compound & space group & case & method & remark & result & lab value \\
\hline
Ba2Au3Ga4Ge & P-4m2 & - & vdW-DF-cx & - & mean density of states in a window of roughly ±0.4 eV centred on E$_F$ 0.487 states/eV per atom & - \\
MoRu$_3$Si$_2$ & - & thin (110)-oriented layer, about 8 Å thick (on the ordered crystal's own axes), with Pt for the outermost Ru & r²SCAN & - & work function φ 4.7 eV & - \\
Sr$_2$Bi$_3$ & Pnna, orthorhombic & (001) slab, 9.9 Å film & r2SCAN+rVV10 & - & mean density of states in a window of roughly ±0.2 eV centred on E$_F$ 0.440 states/eV per atom & - \\
NbIr$_3$ & P6$_3$/mmc, hexagonal & - & MACE-MPA-0 (machine-learned potential) & - & G$_{VRH}$ 170.6 GPa; modulus of elasticity (Hill average) 441.6 GPa; second-order elastic constant C$_{11}$ 638.1 GPa; second-order elastic constant C$_{12}$ 249.8 GPa; second-order elastic constant C$_{13}$ 209.6 GPa; second-order elastic constant C$_{33}$ 610.7 GPa & - \\
anatase-type zirconium dioxide & - & (110) slab, 7.1 Å film & GGA-PBEsol & - & calculated lowest direct bandgap 3.238 eV & bulk ZrO2 (monoclinic, P21/c): smallest direct gap = 5.3 eV (electron energy loss spectroscopy) \\
cadmium indium selenide & Fmm2, orthorhombic & Sn$_{\mathrm{In}}$ (site 2 of 2), 1 in 8 & vdW-DF3-opt1 & doubtful: it includes the strain energy of another functional's geometry & substitution energy E$_{sub}$ 1.0 eV & - \\
BaCaAu$_2$ & P4/mmm, tetragonal & (110) slab, 5.3 Å film & r2SCAN+D4 & - & mean density of states in a window of roughly ±0.2 eV centred on E$_F$ 0.700 states/eV per atom & - \\
Ti$_4$Nb$_4$Zn & I4/mmm, tetragonal & neutral Zn$_{\mathrm{Nb}}$, 27-atom cell & r²SCAN & - & average outward displacement of the defect's nearest neighbors -0.005 angstrom; greatest distance moved by any host atom 0.182 angstrom & - \\
Sc2Se3 & P21/m & (100) surface, 13.0 Å film & HSE06 & - & VBM depth below vacuum 7.1 eV & - \\
Mg$_2$HgZn$_2$Se$_5$ & Cm, monoclinic & neutral O$_{\mathrm{i}}$, 30-atom cell, from the pure elements & GGA-PBEsol & - & formation enthalpy -0.6 eV & - \\
Pt$_2$Ni$_8$Ga & C2/m, monoclinic & (001) slab, 10.9 Å film & HSE06 & - & work function φ 4.5 eV & - \\
W$_2$SeTe$_3$ & - & As$_{\mathrm{Te}}$ (site 1 of 3) in a sheet, 1 in 18 & r2SCAN+rVV10 & doubtful & work function φ 4.9 eV & - \\